First-principles data

trigonal MgCdTeS [P3m1] by HSE06 → calculated band gap 1.67 eV
orthorhombic YTa3C4 [Cmmm] by r2SCAN → bulk elastic modulus 278 GPa
tetragonal PbZrO4 [I4_1/a], (001) facet by HSE06, as a correction to r2SCAN+rVV10 (remark: about 0.8 eV less on a face of like energy) → ionisation energy (IE) of the most stable crystal face calculated with HSE06 8.07 eV, HSE06 electron affinity 5.07 eV
cubic ytterbium [Fm-3m], spin polarization neglected by r2SCAN → mean atomic volume 35.1 Å3/atom [experiment: Yb (Fm-3m): volume 41.28 Å³/atom (diffraction)]
triclinic Li3Mn2(P2O7)2 [P1] by r2SCAN+U → magnetic moment 0.39 Bohr magnetons per atom
Ca4CrN4 [Pnma], (101) surface, no spin by r2SCAN → E_vac − E_VBM 2.91 eV
Y3InO6 [Ia-3], carriers: electrons by HSE06 → smallest principal electron effective mass (HSE06) 0.39 m_e, HSE06 electron effective mass along the heaviest direction 0.39 m_e, assured DOS mass m_d* for electrons from HSE06 0.38 m_e, electron Fermi-surface complexity factor calculated with the HSE06 hybrid functional 1, assured N_v*K* for electrons (HSE06) 1, minimum same-k energy spacing from the lowest conduction band to the next near the conduction band minimum in HSE06 2.32 eV
Ru5Si3 [Pbam], dilute In solute by r2SCAN → solution energy of In relative to its pure element 1.00 eV, In solution enthalpy at saturation 1.32 eV, ΔV_rel(In) 8.1 Å3
rhombohedral RbErS2 [R-3m] by r2SCAN+rVV10 → mean atomic volume 26.3 Å3/atom [experiment: volume 26.67 Å³/atom (293 K, diffraction)]
rhombohedral ordered Hf0.5Ti0.5N [R-3m], neutral N vacancy (V_N), N-rich by r2SCAN → energy of formation 3.35 eV
orthorhombic Dy3GaO6 [Cmc2_1] by r2SCAN → ρ 8.23 g/cm³, signed distance to the hull of all other phases (positive above) -3 meV per atom
Ba2Rh2Pb [Immm] by r2SCAN → ρ 8.26 g/cm³, signed distance to the hull of all other phases (positive above) 90 meV per atom, cohesive energy 3.91 eV atom⁻¹, density of states at the Fermi level 0.86 per eV per atom